formula & symmetry & system & theory & result & measured \\
\hline
Br$_{2}$HK & C2/c & - & r2SCAN+D3(BJ)-ATM & E$_{form}$ -1.25 eV per atom & - \\
ordered Ba$_{0.5}$Sr$_{0.5}$CuSF & P4mm & +1.2% shear strain between [110] and [001] & r2SCAN & mean nearest-neighbor separation 2.450 Å; shortest Ba–X distance (X in the first shell) 2.608 Å; longest Ba bond length in the first coordination shell 2.620 Å & - \\
Cu$_{2}$In$_{2}$B & Immm, orthorhombic & - & PET-MAD-S 1.6 (machine-learned potential) & VRH shear modulus G 11.74 GPa; VRH Young's modulus 33.65 GPa; ν (Hill average) 0.433; longitudinal sound velocity v$_{l}$ (polycrystalline) 3.525 km/s; speed of sound (shear waves, polycrystal) 1.210 km/s; Debye temperature from elastic wave velocities 165.3 K & - \\
ordered Cd$_{0.6}$Zn$_{0.4}$Se$_{0.4}$Te$_{0.6}$ & R3m & +0.75% biaxial strain in the (0001) plane & HSE06 & volume per atom 30.5 A^3/atom & - \\
Na$_{5}$PS & P4/mmm & - & PBEsol & volume per atom 21.8 A^3/atom & - \\
ordered Mg$_{0.5}$Zn$_{0.5}$NaF$_{3}$ & Fm$\bar{3}$m & - & LDA & volume per atom 11.6 A^3/atom & - \\
Fe$_{4}$V & I4/mmm & - & PET-OMat-S (machine-learned potential) & lowest optical phonon frequency at Γ (imaginary shown as negative) 148.8 cm^-1 & - \\
CN$_{2}$Nb$_{2}$W & Amm2 & +3% shear strain between [010] and [001] & SOGGA & electronic DOS in a window of about ±0.2 eV centered on the Fermi energy 0.177 states/eV per atom; energy relative to the unstrained structure 5.923 meV per atom; τ$_{shear}$ 6.120 GPa & - \\
scheelite-type SrMoO4 & I41/a & - & PET-MAD-S 1.6+D3(BJ) (machine-learned potential) & volume per atom 14.4 A^3/atom & volume = 14.59 Å³/atom (diffraction) \\
F$_{6}$GaInSn & P3 & - & LDA & calculated minimum direct energy gap 2.997 eV & - \\
Au$_{2}$TaTi$_{3}$ & Amm2 & - & r2SCAN & electronic DOS in a window of about ±0.2 eV centered on the Fermi energy 0.935 states/eV per atom & - \\
MgN$_{4}$Sc$_{2}$Zr & I$\bar{4}$2m & - & r2SCAN & density ρ 3.772 g/cc; mean nearest-neighbor separation 2.092 Å; lattice constant a 4.861 Å; lattice constant c 9.742 Å; ⟨d$_{NN}$⟩ (Sc site, 4-fold coordination) 2.106 Å & - \\